Compound & Symmetry & Case & observed & Theory & Remark & Result \\
\hline
LiLa₂RuO₆ & P2₁/c & - & ordered moment = 2.2 μB (for Ru, give or take 0.2, by neutron diffraction) & PBE+rVV10L & - & largest spin moment on one atom 1.916 μB \\
Cd₆RuPtC₂ & P4/mmm & - & - & PBE & - & density of states within about 0.2 eV of the Fermi level 0.642 states/eV per atom; spin polarisation near the Fermi level -36.72 %; largest spin moment on one atom 0.859 μB \\
Ta3CN2 & Amm2 & +1.5% uniaxial strain along [010] & - & PBE & - & computed band gap 0.00 eV \\
K₂AgAlCl₆ & Fm3̄m & - & - & PBE & - & computed smallest direct gap 2.202 eV \\
CsLuC₂O₆ & C2/c & - & - & PBE & doubtful & hole mass (harmonic mean over directions) 2.977 m_e \\
ordered MoS₁.₅Se₀.₅ & P3m1 & under uniaxial strain of -1% in the [0001] direction & - & PBE+D2 & - & hole mass (harmonic mean over directions) 0.731 m_e \\
Mo3Cr3Pb2 & R32 & - & - & r2SCAN & doubtful & density of states within about 0.2 eV of the Fermi level 0.628 states/eV per atom; spin polarisation near the Fermi level 70.51 %; largest spin moment on one atom 2.958 μB \\
Te₃MoO₁₂ & Im3̄m & - & - & HSE06@PBE & - & computed smallest direct gap 2.016 eV \\
BaPbTiSnO₆ & P4₂/mmc & under uniaxial strain of -2.4% in the [001] direction & - & PBE & - & energy relative to the unstrained cell 5.646 meV/atom; uniaxial stress, positive in tension -5.605 GPa \\
BaAg₂SnS₄ & I222 & - & - & revPBE & - & electron effective mass 0.35 m_e \\
Ca₂Zn₃Se₂Te₃ & R3m & - & - & r2SCAN & - & electron effective mass 0.19 m_e \\
RbSr₂AsI₂ & P6̄m2 & - & - & PBEsol & - & volume 38.2 Å³/atom \\
TiMo₃N₄ & P6̄m2 & - & - & MACE-MPA-0 (machine-learned potential) & - & formation energy -0.68 eV/atom \\
Li2Al & Cmcm & - & - & LDA & - & volume 15.6 Å³/atom \\
ordered MoS₀.₇₅Se₁.₂₅ & Pm & under uniaxial strain of +1% in the [100] direction & - & HSE06@PBE & - & computed band gap 1.18 eV \\
Pb₃Ti₂SnO₉ & Cm & - & - & HSEsol & - & computed band gap 3.34 eV \\
α-LiAlO2 & R-3m & - & - & SevenNet-0 (machine-learned potential) & without LO-TO splitting & highest zone-center phonon 665 cm-1 \\
NaZnVO₄ & Cmcm & - & - & PBE & - & computed band gap 3.29 eV \\
In₂PI & P3m1 & at 3 GPa & - & PBE+D3(BJ) & - & volume 26.2 Å³/atom \\
Rb₂InGaSe₄ & I4̄2m & - & - & PBEsol & - & bulk modulus 23 GPa \\
ordered AlAs₀.₅Sb₀.₅ & R3m & - & - & PBE & without LO-TO splitting & highest zone-center phonon 346 cm-1 \\
ZnTe (zinc telluride) & P6₂22 & - & - & PBEsol & - & lowest optical phonon at the zone centre (negative if imaginary) 45.48 cm⁻¹ \\
BaCaZr₂O₆ & Imm2 & constrained to the BaCaTi₂O₆ lattice & - & PBEsol & - & mean distance to the nearest neighbour 2.084 Å; mean distance from the Zr site to its 6 nearest neighbours 2.029 Å \\
Mg₄ReN₄ & P4̄3m & - & - & PBE & - & magnetic moment 0.23 μB/atom \\
La₂BiAl₃O₉ & P3̄m1 & - & - & PBE & doubtful & hole mass (harmonic mean over directions) 1.302 m_e \\
B32 LiIn & - & - & - & LDA & - & density of states within about 0.2 eV of the Fermi level 0.208 states/eV per atom; mean Fermi velocity 6.413 10⁵ m/s \\
rutile hafnium(IV) oxide & - & -1% isotropic strain within the (001) plane & - & PBE & - & strain normal to the (001) plane 0.643 % \\
In2MnFeO6 & P-6m2 & +1.12% shear strain between [0001] and [1-100] & - & LDA & - & magnetic moment 0.86 μB/atom \\
CdCl2-type nickelous chloride & - & - & - & r²SCAN+rVV10 & - & magnetic moment 0.67 μB/atom \\
Bi₂RuFeO₆ & R3 & under uniaxial strain of -1.6% in the [0001] direction & - & MACE-MPA-0 (machine-learned potential) & - & volume 12.9 Å³/atom \\
CsAu₃O₂ & P3̄m1 & - & - & PBEsol+U & doubtful: it relaxed to a cell whose proportions differ from the given one's by over 8% & computed smallest direct gap 1.754 eV \\
ordered Ta₀.₁₂₅Nb₀.₈₇₅N & Fmm2 & -3% [001] uniaxial strain, lateral dimensions fixed & - & PBEsol & - & energy relative to the unstrained cell 19.61 meV/atom; uniaxial stress, positive in tension -20.06 GPa \\